Simulation summary

Task: estimate the PBEsol+SOC result for intermetallic MnPd (P4/mmm) (remark: not the ground state).
Answer: net magnetic moment μ 2.17 μ_B/atom

Q: What does GGA-PBEsol give for UAuSb2 (uranium gold antimonide) (P4/nmm) (remark: not the ground state)?
A: The net magnetic moment μ is 0.59 μ_B/atom.
In experiments on it, the saturation moment per atom is 0.2 μB (1.9 K, spontaneous magnetization).

Q: What does HSE give for intermetallic Np2Rh2Zn (P4/mbm)?
A: The net magnetic moment μ is 1.58 μ_B/atom.

Q: What does r²SCAN give for intermetallic FePdPtAu5 (Pmm2) (remark: not the ground state)?
A: The net magnetic moment μ is 0.47 μ_B/atom.

Task: estimate the r²SCAN result for Y2FeC (yttrium iron carbide) (Immm) (+0.5% (001) biaxial strain).
Answer: net magnetic moment μ 0.39 μ_B/atom

Task: estimate the EV93 result for osmium(VI) fluoride (OsF6) (P-31m).
Answer: net magnetic moment μ 0.29 μ_B/atom

Q: What does PBEsol+SOC give for U2N2Te (I4/mmm)?
A: The net magnetic moment μ is 0.67 μ_B/atom.

Q: What does GGA-PBEsol give for intermetallic BaCo3Ni2 (P6/mmm)?
A: The net magnetic moment μ is 0.91 μ_B/atom.

Task: estimate the HSE result for intermetallic MnFeSn (Pnma) (-1.2% (001) biaxial strain).
Answer: net magnetic moment μ 2.13 μ_B/atom

Task: estimate the BEEF-vdW result for AgFe2GaTe4 (silver iron gallium telluride) (P1) (remark: not the ground state).
Answer: net magnetic moment μ 0.80 μ_B/atom

Q: What does GGA-PBEsol give for intermetallic Ni5Cu (P-6m2)?
A: The net magnetic moment μ is 0.47 μ_B/atom.

Q: What does EV93 give for CaFeIrGe2 (calcium iron iridium germanide) (F222) (F222 configuration)?
A: The net magnetic moment μ is 0.41 μ_B/atom.

Q: What does BEEF-vdW give for intermetallic FeIr3 (Pm-3m)?
A: The net magnetic moment μ is 0.00 μ_B/atom.

Task: estimate the GGA-PBEsol result for intermetallic Mo4Rh8Co3Ni (Cm) (-1% (010) biaxial strain).
Answer: net magnetic moment μ 0.13 μ_B/atom

Task: estimate the GGA-PBEsol result for ReNiSn (P-43m) (at 5 GPa).
Answer: net magnetic moment μ 0.04 μ_B/atom

Task: estimate the LDA result for intermetallic Ni3Sn (Pm-3m) (in the unit cell of Ni3Fe).
Answer: net magnetic moment μ 0.00 μ_B/atom